Computed values

LaSc<sub>2</sub>In (P4/mmm), using the LaY<sub>2</sub>In cell parameters by MACE-MPA-0 (machine-learned potential) (remark: without LO-TO splitting) -> highest-frequency Γ mode without LO–TO splitting 141 cm^-1
Cu<sub>2</sub>TiAs<sub>2</sub> (P-3m1) by HSE06 (remark: without LO-TO splitting) -> highest-frequency Γ mode without LO–TO splitting 225 cm^-1
ZrV<sub>4</sub>W (F-43m), under 6 GPa by HISS (remark: without LO-TO splitting) -> highest-frequency Γ mode without LO–TO splitting 324 cm^-1
LuZnPO (R-3m) by PBEsol (remark: without LO-TO splitting) -> highest-frequency Γ mode without LO–TO splitting 479 cm^-1
In<sub>4</sub>Al<sub>2</sub>PBi<sub>5</sub> (P3m1) by PBEsol (remark: without LO-TO splitting) -> highest-frequency Γ mode without LO–TO splitting 295 cm^-1
BaAl<sub>2</sub>SiSe<sub>6</sub> (P1), +2.4% (010) biaxial strain by PBEsol (remark: without LO-TO splitting) -> highest-frequency Γ mode without LO–TO splitting 428 cm^-1
Ta<sub>3</sub>ZrW<sub>2</sub> (P4/mmm), [001] axis strained uniaxially by +3% by vdW-DF3-opt1 (remark: without LO-TO splitting) -> highest-frequency Γ mode without LO–TO splitting 181 cm^-1
CsPbCO<sub>3</sub>F (P-6m2), +0.5% (0001) biaxial strain by HSE06 (remark: without LO-TO splitting) -> highest-frequency Γ mode without LO–TO splitting 1464 cm^-1 [expt.: unstrained CsPbCO3F (P-6m2): highest zone-centre phonon = 1407 cm⁻¹ (vibrational spectroscopy)]
Rb<sub>3</sub>TeO<sub>3</sub>F<sub>3</sub> (R3) by r2SCAN (remark: without LO-TO splitting) -> highest-frequency Γ mode without LO–TO splitting 779 cm^-1
Ni<sub>2</sub>B (C2/m) by PET-OMat-S (machine-learned potential) (remark: without LO-TO splitting) -> highest-frequency Γ mode without LO–TO splitting 673 cm^-1
δ′-Ti<sub>2</sub>N, -3% biaxial (100) strain at constant perpendicular cell length by PBEsol (remark: without LO-TO splitting) -> highest-frequency Γ mode without LO–TO splitting 733 cm^-1
TiCo<sub>3</sub>Ga<sub>4</sub> (P4/mmm), using the MnCo<sub>3</sub>Ga<sub>4</sub> cell parameters by r2SCAN (remark: doubtful: a control may not isolate what it is meant to, or may not be quite as described; without LO-TO splitting) -> highest-frequency Γ mode without LO–TO splitting 298 cm^-1
AgIn<sub>2</sub>NiBiSb (C2), under 4 GPa by MACE-MPA-0 (machine-learned potential) (remark: without LO-TO splitting) -> highest-frequency Γ mode without LO–TO splitting 169 cm^-1
CV<sub>2</sub> (P-3m1), +2.4% [11-20] uniaxial strain, lateral dimensions fixed by HISS (remark: without LO-TO splitting) -> highest-frequency Γ mode without LO–TO splitting 727 cm^-1
Ga<sub>3</sub>AlBP<sub>5</sub> (R3m), [11-20] axis strained uniaxially by -2.25% by PET-MAD-S 1.6+D3(BJ) (machine-learned potential) (remark: without LO-TO splitting) -> highest-frequency Γ mode without LO–TO splitting 711 cm^-1
GeTl<sub>2</sub>Se<sub>2</sub>O<sub>8</sub> (R-3m) by PBEsol (remark: without LO-TO splitting) -> highest-frequency Γ mode without LO–TO splitting 886 cm^-1
Pt<sub>3</sub>Cu (I4/mmm) by HSE06 (remark: without LO-TO splitting) -> highest-frequency Γ mode without LO–TO splitting 204 cm^-1
Ag<sub>4</sub>Au<sub>2</sub>TaNbS<sub>8</sub> (P-4m2), -2% (001) biaxial strain by r2SCAN (remark: without LO-TO splitting) -> highest-frequency Γ mode without LO–TO splitting 391 cm^-1
Ge<sub>2</sub>SSe<sub>3</sub> (Cm), -3.6% biaxial (001) strain at constant perpendicular cell length by rVV10 (remark: without LO-TO splitting) -> highest-frequency Γ mode without LO–TO splitting 385 cm^-1
Ga<sub>5</sub>Sb<sub>3</sub>Se<sub>3</sub> (Pmm2) by PBEsol (remark: without LO-TO splitting) -> highest-frequency Γ mode without LO–TO splitting 269 cm^-1
MgAg2GeSe4 (I-4), +1.6% uniaxial strain along [100] by HSE06 (remark: without LO-TO splitting) -> highest-frequency Γ mode without LO–TO splitting 279 cm^-1
In<sub>3</sub>Al<sub>2</sub>P<sub>2</sub>Sb<sub>3</sub> (R3m), [1-100] axis strained uniaxially by +3% by r2SCAN (remark: without LO-TO splitting) -> highest-frequency Γ mode without LO–TO splitting 417 cm^-1
Lu<sub>2</sub>Ni<sub>2</sub>GeSi (P-6m2) by PET-OMat-S (machine-learned potential) (remark: without LO-TO splitting) -> highest-frequency Γ mode without LO–TO splitting 320 cm^-1
BaLaZn<sub>2</sub>Sn<sub>2</sub> (P-3m1) by HSE06 (remark: without LO-TO splitting) -> highest-frequency Γ mode without LO–TO splitting 192 cm^-1